Calculated properties

1. K2HgTe2 (space group C2/m, No. 12), (010) facet, 3.5 Å slab: r²SCAN ionization energy 4.7 eV
2. SrCaAuN (space group P21/m): r²SCAN unit-cell parameter a 3.697 Å, cell length b 4.943 Å, unit cell dimension c 9.669 Å
3. HfPdSb (space group Pnma, No. 62), Sb-site Cd (Cd_{Sb}), substitution level 1/8: r2SCAN+SOC average DOS within approximately ±0.4 eV of the Fermi level 0.403 states/eV per atom
4. PtNiS4 (space group P2/m), sheet, 1 layer: r2SCAN+D3(BJ) mean nearest-neighbour distance 2.284 Å, thickness excluding van der Waals radii 2.483 Å, unit-cell parameter a 3.419 Å, cell length b 5.922 Å
5. La4RuZn2 (space group C2/m): GGA-PBEsol average DOS within approximately ±0.4 eV of the Fermi level 0.890 states/eV per atom
6. InGaPSb (space group P3m1), (11-20) surface, 8.4 Å film: r2SCAN+D3(BJ) calculated minimum vertical band gap 1.255 eV
7. Co6AgCu (space group C2/m, No. 12): BEEF-vdW average DOS within approximately ±0.4 eV of the Fermi level 1.169 states/eV per atom, spin polarization ratio near the Fermi energy -74.76 %, highest spin moment of any atom 1.703 μ_B
8. ScInAl (space group P-6m2), (11-20) surface, 9.3 Å film: HSE work function φ 4.1 eV
9. Mg3Ir2CuIn3 (space group P-62m, No. 189), (10-10) facet, 13.2 Å slab: HSE calculated E_gap 0.0 eV
10. Y3GaSi3 (space group Imm2), (010) surface, 10.4 Å film: GGA-PBEsol work function φ 3.8 eV
11. Co2Pt3NiCuAu (space group P-1, No. 2): GGA-PBEsol net magnetic moment μ 0.6 μB/atom
12. Mn3WO6 (space group R-3, No. 148): r²SCAN (remark: not the ground state) highest spin moment of any atom 4.264 μ_B; vs experiment: Mn3WO6 (Ni3TeO6-type, R3): ordered moment = 4.4 μB (for Mn, 5 K, neutron powder diffraction)
13. MgHg2Se2S (space group P1, No. 1): r²SCAN avg. distance from Se to its 4 NNs 2.642 Å
14. cobaltite (cobalt arsenic sulfide), (010) facet, 16.5 Å slab: PBEsol+U EA 4.7 eV
15. Ti4NbGa3 (space group I4/mmm, No. 139): r²SCAN unit-cell parameter a 4.405 Å, unit cell dimension c 13.15 Å
16. RhPt8Al2 (space group C2/m), (001) surface, 5.9 Å film: r²SCAN surface energy per unit area 1.8 J/m²
17. HfNb11 (space group C2/m, No. 12), neutral Hf on the Nb site (Hf_{Nb}) (site 2 of 5), supercell of 36 atoms, under niobium-rich conditions: PET-MAD-S 1.6 (machine-learned potential) formation energy E_f 0.0 eV
18. La2NiO4 (space group Cmce), Pb substituting for La, 12.5% Pb: MS0 (remark: doubtful) net spin magnetic moment per cell 7 μ_B, highest spin moment of any atom 1.536 μ_B
19. WFe2Al (space group P4/mmm, No. 123): r²SCAN formation enthalpy 0.1 eV atom⁻¹
20. RbMgMnCl6 (space group C2, No. 5): SevenNet-0 (machine-learned potential) (remark: doubtful) G_Hill 7.25 GPa, Young's modulus (Voigt–Reuss–Hill average) 19.06 GPa, VRH Poisson's ratio 0.314, longitudinal sound speed in the polycrystalline material 3.342 km s⁻¹, polycrystalline transverse sound velocity 1.740 km s⁻¹, Debye temperature ΘD from the average sound velocity 188.5 K
21. BaTiS4 (space group C2/c, No. 15), (001) facet, 5.6 Å slab: HSE calculated E_gap 2.6 eV
22. Ge3O4 (space group Pbam, No. 55), (010) facet, 16.7 Å slab: HSE calculated minimum vertical band gap 2.600 eV
23. Fe2Hf3Si4 (space group C2/m), (010) surface, 3.9 Å film: r²SCAN net magnetic moment μ 0.4 μB/atom
24. Sr4PdAu7Sn2Ge6 (space group I-42m, No. 121): r²SCAN average DOS within approximately ±0.4 eV of the Fermi level 0.406 states/eV per atom, excess enthalpy over a mechanical mixture of P-4m2 Sr2Pd4SnGe3 and P-4m2 Sr2Au4SnGe3 -0.775 meV/atom
25. CsKSc2Te4 (space group C2/m, No. 12): PET-OMat-S (machine-learned potential) polycrystalline transverse sound velocity 1.902 km s⁻¹, Debye temperature ΘD from the average sound velocity 192.3 K
26. Mn6Co5Pt (space group Immm, No. 71): HSE average DOS within approximately ±0.4 eV of the Fermi level 0.528 states/eV per atom, spin polarization ratio near the Fermi energy -45.81 %, highest spin moment of any atom 3.660 μ_B
27. Y6In2NO (space group Fm-3m), neutral O vacancy, 40-atom cell: HSE average DOS within approximately ±0.4 eV of the Fermi level 0.485 states/eV per atom
28. V3CrPt12 (space group Im-3m, No. 229): SCAN+rVV10 net magnetic moment μ 0.5 μB/atom
29. RuBiAs (space group P21/c): SevenNet-0 (machine-learned potential) bulk modulus B 94 GPa
30. La2Co3PtAs4 (space group P-4m2, No. 115), neutral Co on the As site (Co_{As}) (site 2 of 3), 30-atom simulation cell, with respect to the elemental phases: r²SCAN (remark: doubtful: it includes the strain energy of another functional's geometry) formation energy E_f 1.7 eV
31. Y2PtAl6Ge4 (space group R-3m, No. 166), Ge-site Zn (Zn_{Ge}) (7-fold site), substitution level 1/16: BEEF-vdW (remark: doubtful) average DOS within approximately ±0.4 eV of the Fermi level 0.235 states/eV per atom
32. IrSn (space group P-3m1, No. 164), Ir-site Pt (Pt_{Ir}), substitution level 1/18: HSE average DOS within approximately ±0.4 eV of the Fermi level 0.316 states/eV per atom